Simulation summary

- CaP2Zn2 [#164], ε_[11-20] = +3%, uniaxial: PBEsol volume per atom 18.8 Å³ per atom; vs measured: unstrained CaP2Zn2 (P-3m1): volume 19.31 Å³/atom (diffraction)
- Al2VW3 [#123]: r²SCAN volume per atom 14.9 Å³ per atom
- cadmium cyanamide [#166]: r²SCAN volume per atom 13.3 Å³ per atom; vs measured: volume 13.10 Å³/atom (diffraction)
- Ru3As2P10 [P1]: PBEsol volume per atom 15.9 Å³ per atom
- Mg4Se5Sn [#71]: PET-OMAD-S (machine-learned potential) volume per atom 21.6 Å³ per atom
- MoRhRu5W [#38]: r2SCAN+SOC volume per atom 14.0 Å³ per atom
- Fe3AlNi2 [P3m1]: PBEsol (remark: doubtful) volume per atom 10.7 Å³ per atom
- Hg5Se2Te3 [#160], ε_[1-100] = +1.5%, uniaxial: LDA volume per atom 31.7 Å³ per atom
- Co2MnNi2 [#12]: PBEsol volume per atom 10.5 Å³ per atom
- AlLaSe2 [#6]: r²SCAN volume per atom 25.0 Å³ per atom
- Bi4Li6LuY [#12]: r²SCAN volume per atom 22.4 Å³ per atom
- S4TeZr [#10]: r2SCAN+D3(BJ) volume per atom 23.7 Å³ per atom
- C2CrMoTaV [#99], ε_[110] = +1%, uniaxial: MS-PBEl volume per atom 11.5 Å³ per atom
- Ag5Hf [#123]: r²SCAN volume per atom 18.0 Å³ per atom
- ZnWSe4 [C2/c], at 3 GPa: rVV10 volume per atom 23.6 Å³ per atom
- AlAu2Ti [#225]: EAM (force field) volume per atom 17.9 Å³ per atom
- AgAsSe [P-3m1]: PBEsol volume per atom 25.1 Å³ per atom
- AlBa2Ga [#160]: HSE06 volume per atom 40.8 Å³ per atom
- BaCuNi [#187]: SG4 volume per atom 22.1 Å³ per atom
- Ac2Lu2STe5 [#8], -2.4% (010) biaxial strain: BEEF-vdW volume per atom 32.6 Å³ per atom
- SrMgPdSi2 [I-4m2]: r²SCAN volume per atom 19.8 Å³ per atom
- Cd3HgO4 [#47]: r²SCAN volume per atom 13.4 Å³ per atom
- CaCu5-type Pt5Sr, -1.2% (10-10) biaxial strain: PBEsol volume per atom 18.1 Å³ per atom; vs measured: unstrained Pt5Sr (P6/mmm): volume 18.35 Å³/atom (diffraction)
- Nb2V2C3 [R3m]: r2SCAN+rVV10+SOC volume per atom 11.1 Å³ per atom